Calculated properties

We ran PBEsol on the neutral silver vacancy (V(Ag)) (site 7 of 10) in Ag₁₀Cu₂Sn₃Sb [Pm] (supercell of 32 atoms) and found that its density of states within about 0.4 eV of the Fermi level is 0.287 states/eV per atom.
We ran PBE on Ca₃Cu₂O₄Cl₂ [I4/mmm] and found that its lattice constant a is 3.876 Å, its lattice constant c is 21.82 Å, its density is 3.873 g/cm³, its mean distance to the nearest neighbour is 2.254 Å and its shortest distance between two atoms is 1.940 Å. As measured, it has a = 3.861, c = 21.349 Å (powder X-ray diffraction).
When a sheet of As₂Se₃ [R-3m] (layer count 2) is calculated with HSE06, the calculated smallest direct gap is 0.918 eV. Experiment gives bulk As2Se3 (phase not stated) a smallest direct gap of 2.2 eV (single crystal, optical absorption and photoconduction).
We ran PW91 on a sheet of SnSeTe and found that its density of states within about 0.4 eV of the Fermi level is 0.349 states/eV per atom.
We ran r2SCAN on a neutral Sn vacancy in A15 Nb3Sn [Pm-3n] (32-atom cell, Sn-rich) (remark: doubtful: it includes the strain energy of another functional's geometry) and found that its formation energy is 4.63 eV.
We ran r2SCAN on a (10-11)-oriented Ag surface [R-3m] (9.8 Å thin film) and found that its mean distance to the nearest neighbour is 2.864 Å, its distance between the film's outermost nuclei is 8.390 Å and its shortest distance between two atoms is 2.838 Å.
We ran LDA on a (100)-oriented Mg₃NP surface [Pnma] (5.9 Å thin film) and found that its ionization energy is 3.88 eV.
When a (100)-oriented C49 TiSi₂ surface [Cmcm] (5.3 Å thin film) is calculated with PET-OMAD-S (machine-learned potential), the surface energy is 2.15 J/m2.
When In3Al2GaN6 [P31m] is calculated with r2SCANh, the calculated band gap is 1.98 eV.
We ran PBEsol on a (0001)-oriented TaGeSi surface [P3₂12] (6.6 Å thin film) and found that its density of states within about 0.2 eV of the Fermi level is 0.776 states/eV per atom.
We ran PBEsol+D3 on a (010)-oriented Hg₂ZnTe₃ surface [Imm2] (13.8 Å thin film) and found that its surface energy is 0.35 J/m2.
We ran r2SCAN on SnSi₃Ge₂C₂ [Cm] and found that its density is 4.651 g/cm³, its mean distance to the nearest neighbour is 2.096 Å, its lattice constant a is 11.84 Å, its lattice constant b is 3.523 Å, its lattice constant c is 6.462 Å and its β of the conventional cell is 99.46 °.
When Hf₄GeSiN₈ [C2/m] is calculated with SevenNet-l3i5 (machine-learned potential), the elastic Debye temperature is 406.8 K.
When PbSiGe₂ [Cm] is calculated with PBE, the lattice constant a is 14.02 Å, the lattice constant b is 4.198 Å, the lattice constant c is 7.443 Å, the density is 5.846 g/cm³, the mean distance to the nearest neighbour is 2.516 Å and the β of the conventional cell is 99.33 °.
When a (0001)-oriented rhombohedral Sb surface [R-3m] (14.7 Å thin film) is calculated with PBE, the work function is 4.01 eV. Measurements on Sb (R-3m) find a work function of 4.7 eV.
We ran PBE on a (11-20)-oriented hcp Al surface [P6₃/mmc] (21.5 Å thin film) and found that its mean distance to the nearest neighbour is 2.804 Å, its distance between the film's outermost nuclei is 19.74 Å and its shortest distance between two atoms is 2.750 Å.